Computed values

formula & symmetry & functional & remark & result & experiment \\
\hline
cesium nickel oxide (Cs$_{6}$Ni$_{2}$O$_{7}$) & C2/m, No. 12 & r²SCAN & - & maximum local magnetic moment 1.87 μ_B; volume magnetization μ$_{0M}$ 0.00 T; energy change from FM to the most stable non-FM ordering -184 meV per magnetic atom & - \\
chromium beryllium boride (CrBeB) & Cmcm, No. 63 & r²SCAN & - & maximum local magnetic moment 0.89 μ_B; volume magnetization μ$_{0M}$ 0.46 T; Fermi-level spin polarization magnitude 85 %; energy change from FM to the most stable non-FM ordering 12 meV per magnetic atom & - \\
potassium chromium silver phosphide (K$_{4}$CrAgP$_{2}$) & Pmma, No. 51 & r²SCAN+rVV10 & - & maximum local magnetic moment 3.61 μ_B; volume magnetization μ$_{0M}$ 0.00 T; energy change from FM to the most stable non-FM ordering -143 meV per magnetic atom & - \\
Ni2TeO6 & P312 & r²SCAN & - & maximum local magnetic moment 1.64 μ_B; volume magnetization μ$_{0M}$ 0.00 T; energy change from FM to the most stable non-FM ordering -10 meV per magnetic atom & - \\
Rb$_{3}$NiO$_{2}$(O$_{2}$)$_{2}$ & P$\bar{1}$, No. 2 & r²SCAN+U & - & maximum local magnetic moment 0.78 μ_B; volume magnetization μ$_{0M}$ 0.06 T; energy change from FM to the most stable non-FM ordering -1 meV per magnetic atom & - \\
iron chromium vanadium oxide (FeCrVO$_{7}$) & Cc, No. 9 & GGA-PBE & - & maximum local magnetic moment 3.32 μ_B; volume magnetization μ$_{0M}$ 0.00 T; energy change from FM to the most stable non-FM ordering -43 meV per magnetic atom & - \\
intermetallic FeIr$_{3}$ & Pm$\bar{3}$m, No. 221 & r²SCAN & - & maximum local magnetic moment 3.21 μ_B; volume magnetization μ$_{0M}$ 0.00 T; Fermi-level spin polarization magnitude 0.0 %; energy change from FM to the most stable non-FM ordering -53.1 meV per magnetic atom & - \\
potassium magnesium chromium fluoride (K$_{2}$MgCrF$_{6}$) & P4/mmm, No. 123 & r²SCAN & - & maximum local magnetic moment 3.11 μ_B; volume magnetization μ$_{0M}$ 0.00 T; energy change from FM to the most stable non-FM ordering -8 meV per magnetic atom & - \\
rutile-type PdF2 & P42/mnm & r²SCAN & - & maximum local magnetic moment 1.33 μ_B; volume magnetization μ$_{0M}$ 0.00 T; energy change from FM to the most stable non-FM ordering -121.2 meV per magnetic atom & - \\
intermetallic EuIn & Pm$\bar{3}$m, No. 221 & GGA-PBE & - & maximum local magnetic moment 6.84 μ_B; volume magnetization μ$_{0M}$ 0.00 T; Fermi-level spin polarization magnitude 0.0 %; energy change from FM to the most stable non-FM ordering -10 meV per magnetic atom & - \\
gold titanium fluoride (AuTiF$_{6}$) & Cmmm, No. 65 & r²SCAN & - & maximum local magnetic moment 0.60 μ_B; volume magnetization μ$_{0M}$ 0.00 T; energy change from FM to the most stable non-FM ordering -20 meV per magnetic atom & - \\
CaFe2O4 & Cc & GGA-PBE & - & maximum local magnetic moment 3.23 μ_B; volume magnetization μ$_{0M}$ 0.00 T; energy change from FM to the most stable non-FM ordering -601 meV per magnetic atom & CaFe2O4 (Pnma): ordered moment = 4 μB (for Fe, 4.2 K) \\
TiNb & P21/m & r²SCAN & - & maximum local magnetic moment 0.39 μ_B; volume magnetization μ$_{0M}$ 0.00 T; Fermi-level spin polarization magnitude 4 % & - \\
KPt(PO$_{4}$)$_{2}$ & C2/m, No. 12 & r²SCAN & the magnetic order is undecided & maximum local magnetic moment 0.17 μ_B; volume magnetization μ$_{0M}$ 0.00 T; Fermi-level spin polarization magnitude 0.0 %; energy change from FM to the most stable non-FM ordering -1 meV per magnetic atom & - \\
CoZnGe & Cmce & r²SCAN & - & maximum local magnetic moment 0.99 μ_B; volume magnetization μ$_{0M}$ 0.00 T; Fermi-level spin polarization magnitude 0.0 %; energy change from FM to the most stable non-FM ordering -5.7 meV per magnetic atom & - \\
Co7Ni & P63/mmc & r²SCAN & - & maximum local magnetic moment 1.96 μ_B; volume magnetization μ$_{0M}$ 1.83 T; Fermi-level spin polarization magnitude 68 %; energy change from FM to the most stable non-FM ordering 109 meV per magnetic atom & - \\
rubidium sodium cobalt oxide (RbNa$_{2}$CoO$_{2}$) & I4/mmm, No. 139 & r²SCAN & - & maximum local magnetic moment 1.67 μ_B; volume magnetization μ$_{0M}$ 0.00 T; energy change from FM to the most stable non-FM ordering -5 meV per magnetic atom & - \\
MnTeO$_{3}$ & R$\bar{3}$, No. 148 & r²SCAN+U & - & maximum local magnetic moment 4.21 μ_B; volume magnetization μ$_{0M}$ 0.00 T; energy change from FM to the most stable non-FM ordering -42 meV per magnetic atom & - \\
scandium chromium tungsten oxide (Sc$_{2}$CrWO$_{6}$) & R32, No. 155 & r²SCAN & - & maximum local magnetic moment 2.56 μ_B; volume magnetization μ$_{0M}$ 0.00 T; energy change from FM to the most stable non-FM ordering -31 meV per magnetic atom & - \\
PbMnO4 & I41md & r²SCAN+U & - & maximum local magnetic moment 2.62 μ_B; volume magnetization μ$_{0M}$ 0.00 T; energy change from FM to the most stable non-FM ordering -1 meV per magnetic atom & - \\
LiV4O5 & C2/m & r²SCAN & - & maximum local magnetic moment 1.93 μ_B; volume magnetization μ$_{0M}$ 0.00 T; Fermi-level spin polarization magnitude 0.0 %; energy change from FM to the most stable non-FM ordering -305 meV per magnetic atom & - \\
Cs$_{3}$NiO$_{2}$(CO$_{3}$) & P$\bar{1}$, No. 2 & r²SCAN+U & the magnetic order is undecided & maximum local magnetic moment 0.81 μ_B; volume magnetization μ$_{0M}$ 0.05 T; energy change from FM to the most stable non-FM ordering 0.0 meV per magnetic atom & - \\
Eu$_{2}$GeS$_{4}$ & P2$_{1}$, No. 4 & GGA-PBE & - & maximum local magnetic moment 6.80 μ_B; volume magnetization μ$_{0M}$ 0.93 T; energy change from FM to the most stable non-FM ordering 3 meV per magnetic atom & - \\
silver ruthenium fluoride (AgRuF$_{4}$) & P2$_{1}$/c, No. 14 & r²SCAN & the magnetic order is undecided & maximum local magnetic moment 0.63 μ_B; volume magnetization μ$_{0M}$ 0.14 T; energy change from FM to the most stable non-FM ordering 0.1 meV per magnetic atom & - \\
strontium europium bismuth oxide (Sr$_{2}$Eu$_{2}$Bi$_{2}$O) & I4/mmm, No. 139 & r²SCAN & - & maximum local magnetic moment 6.69 μ_B; volume magnetization μ$_{0M}$ 0.76 T; Fermi-level spin polarization magnitude 100 %; energy change from FM to the most stable non-FM ordering 0.0 meV per magnetic atom & - \\
copper beryllium sulfide (CuBe$_{3}$S$_{4}$) & P$\bar{4}$m2, No. 115 & r²SCANh & - & maximum local magnetic moment 0.15 μ_B; volume magnetization μ$_{0M}$ 0.03 T & - \\
MnCrSe$_{2}$Br & Pnma, No. 62 & r²SCAN+rVV10 & the magnetic order is undecided & maximum local magnetic moment 4.37 μ_B; volume magnetization μ$_{0M}$ 0.84 T; energy change from FM to the most stable non-FM ordering 1 meV per magnetic atom & - \\
CoGeF$_{8}$ & P$\bar{1}$, No. 2 & r²SCAN+U & - & maximum local magnetic moment 2.27 μ_B; volume magnetization μ$_{0M}$ 0.00 T; energy change from FM to the most stable non-FM ordering -1 meV per magnetic atom & - \\
intermetallic Li$_{3}$RuZn$_{2}$ & P4/mmm, No. 123 & r²SCAN & - & maximum local magnetic moment 0.41 μ_B; volume magnetization μ$_{0M}$ 0.00 T; Fermi-level spin polarization magnitude 0.0 %; energy change from FM to the most stable non-FM ordering -1 meV per magnetic atom & - \\
barium yttrium manganese oxide (BaYMn$_{2}$O$_{5}$) & P4/mmm, No. 123 & r²SCAN & - & maximum local magnetic moment 3.54 μ_B; volume magnetization μ$_{0M}$ 0.00 T; Fermi-level spin polarization magnitude 0.0 %; energy change from FM to the most stable non-FM ordering -133 meV per magnetic atom & BaYMn2O5 (P4/nmm): ordered moment = 3.91 μB (for Mn, powder neutron diffraction), saturation moment per atom = 0.1056 μB (powder, magnetization) \\
bismuth chromium sulfide (BiCrS$_{3}$) & Cmcm, No. 63 & GGA-PBE & - & maximum local magnetic moment 2.61 μ_B; volume magnetization μ$_{0M}$ 0.00 T; energy change from FM to the most stable non-FM ordering -6 meV per magnetic atom & - \\
PbMn19O20 & P1 & r²SCAN+U & - & maximum local magnetic moment 4.04 μ_B; volume magnetization μ$_{0M}$ 0.11 T; energy change from FM to the most stable non-FM ordering -116 meV per magnetic atom & - \\